Computed values

InGa2NAsP [Pm], Pm order with 56% unlike pairs / GGA-PBEsol / volume: 19.3 Å³/atom
CeCs2I6 [P-3m1] / r²SCAN / volume: 47.9 Å³/atom
HgAg2SiSe4 [Pmn21] / PET-OMAD-S (machine-learned potential) / volume: 25.0 Å³/atom
AgLuKFrCl6 [F-43m] / HSE / volume: 30.5 Å³/atom
Hf2S3Te [P3m1] / LDA / volume: 22.4 Å³/atom
Zn7Ni [Fm-3m], (111) in-plane biaxial strain of -3.6% / PET-OMAD-S (machine-learned potential) / volume: 12.6 Å³/atom
W6Si3C2N [P2], +1% biaxial strain in the (001) plane / GGA-PBEsol / volume: 13.0 Å³/atom
arsenic(II) sulfide [C2/c] / r2SCAN+D3(BJ) / volume: 24.9 Å³/atom; vs experiment: volume = 25.21 Å³/atom (diffraction)
BiPtTlO6 [P312], (10-10) in-plane biaxial strain of +0.8% / SOGGA / volume: 13.2 Å³/atom
WCr6Si [Pm-3] / BEEF-vdW / volume: 12.4 Å³/atom
PdIr3Ce2Si4 [P-4m2] / SevenNet-0 (machine-learned potential) / volume: 17.4 Å³/atom
WTa2B6 [R-3m], +1% axial strain in the [11-20] direction / r²SCAN / volume: 9.1 Å³/atom
Cu4Mg2CaSr [P4/mmm], -2% axial strain in the [100] direction / GGA-PBEsol / volume: 19.2 Å³/atom
CoTi6S2 [P-62m] / SevenNet-l3i5 (machine-learned potential) / volume: 14.3 Å³/atom
AuYO2 [P63/mmc], (0001) in-plane biaxial strain of -0.5% / GGA-PBEsol / volume: 16.1 Å³/atom
Ni3PtFe2Mn2 [C2/m] / r²SCAN / volume: 12.4 Å³/atom
Au8Ba2Bi3Sb [Pm] / GGA-PBEsol / volume: 24.4 Å³/atom
geikielite (magnesium titanium trioxide), -1.5% axial strain in the [0001] direction / HSE / volume: 10.1 Å³/atom; vs experiment: unstrained MgTiO3 (R-3): volume = 10.25 Å³/atom (diffraction)
magnesium indium selenide [P-42m] / HSE06+D3 / volume: 28.2 Å³/atom
CuMnSc2C [P4/mmm] / LDA (remark: not the ground state; doubtful) / volume: 14.0 Å³/atom
Sc3In [Pm-3m] / GGA-PBEsol / volume: 22.1 Å³/atom; vs experiment: Sc3In (P63/mmc): volume = 23.13 Å³/atom (diffraction)
Al15AgNi2Ti3 [Cm] / r²SCAN / volume: 15.5 Å³/atom
Sn2Cu3Co3 [Pmmm], +1% axial strain in the [010] direction / MACE-MPA-0 (machine-learned potential) / volume: 13.5 Å³/atom
Ta3Ir4Al [P4/mmm] / SOGGA / volume: 15.0 Å³/atom
GaNbO2 [R-3m] / SG4 / volume: 12.3 Å³/atom
pyrite-type GeN2 [Pa-3], -3% uniaxial strain along [111] / r²SCAN / volume: 8.4 Å³/atom
Cu2YO4 [I41/a], (001) in-plane biaxial strain of +3% / GGA-PBEsol / volume: 11.2 Å³/atom
PdNiHf8 [P4/mmm], -1% axial strain in the [110] direction / r²SCAN / volume: 20.0 Å³/atom
PbV3C [Cmcm] / PET-OMAD-S (machine-learned potential) / volume: 14.0 Å³/atom
Fe2CsSb2 [I4/mmm] / r²SCAN (remark: doubtful) / volume: 25.5 Å³/atom; vs experiment: volume = 24.62 Å³/atom (diffraction)
Ga2AlIn5PAs7 [Pm], (100) in-plane biaxial strain of -3% / HSE / volume: 24.9 Å³/atom
Sn4Cu2La3 [C2/m], (100) in-plane biaxial strain of -1% / HISS / volume: 26.2 Å³/atom